Calculated properties

crystal & symmetry & case & method & remark & highest optical phonon frequency at Γ [cm-1] & experiment \\
\hline
BiLi$_2$NaCl$_6$ & No. 146 & - & WC & without LO-TO splitting & 294 & - \\
SnAu$_2$Cu$_3$ & No. 12 & -3% (010) biaxial strain, out-of-plane dimension fixed & PET-OMAD-S (machine-learned potential) & without LO-TO splitting & 214 & - \\
Ta2VFeCo2 & C2/m & - & GGA-PBEsol & without LO-TO splitting & 344 & - \\
MgCa$_2$BaSi$_2$O$_8$ & No. 147 & - & SevenNet-l3i5 (machine-learned potential) & without LO-TO splitting & 952 & - \\
SnAg$_2$BaS$_2$Se$_2$ & No. 5 & +2% (001) biaxial strain, out-of-plane dimension fixed & GGA-PBEsol & without LO-TO splitting & 326 & - \\
monoclinic NO2 & P21/c & - & rVV10 & without LO-TO splitting & 1677 & NO2 (Im-3): highest zone-centre phonon = 1724 cm⁻¹ (Raman) \\
RhAsSe & No. 198 & (111) plane strained biaxially by +0.75% & r²SCAN & without LO-TO splitting & 271 & - \\
BN & No. 187 & [0001] axis strained by +1.5%, remaining dimensions unchanged & LDA & without LO-TO splitting & 1382 & unstrained BN (hexagonal, P63/mmc): highest zone-centre phonon = 1370 cm⁻¹ (Lorentz oscillator parameters from literature infrared data) \\
Y6In3PN2 & C2/m & - & r²SCAN & without LO-TO splitting & 377 & - \\
ZnCuPdLa & No. 160 & -3.6% (11$\bar{2}$0) biaxial strain, out-of-plane dimension fixed & PET-OMat-S (machine-learned potential) & without LO-TO splitting & 222 & - \\
Sn$_2$CuAu$_2$Ni & No. 71 & P = 8 GPa & PET-OMat-S (machine-learned potential) & without LO-TO splitting & 207 & - \\
ZnHg$_2$MgSe$_4$ & No. 160 & - & HSE & without LO-TO splitting & 298 & - \\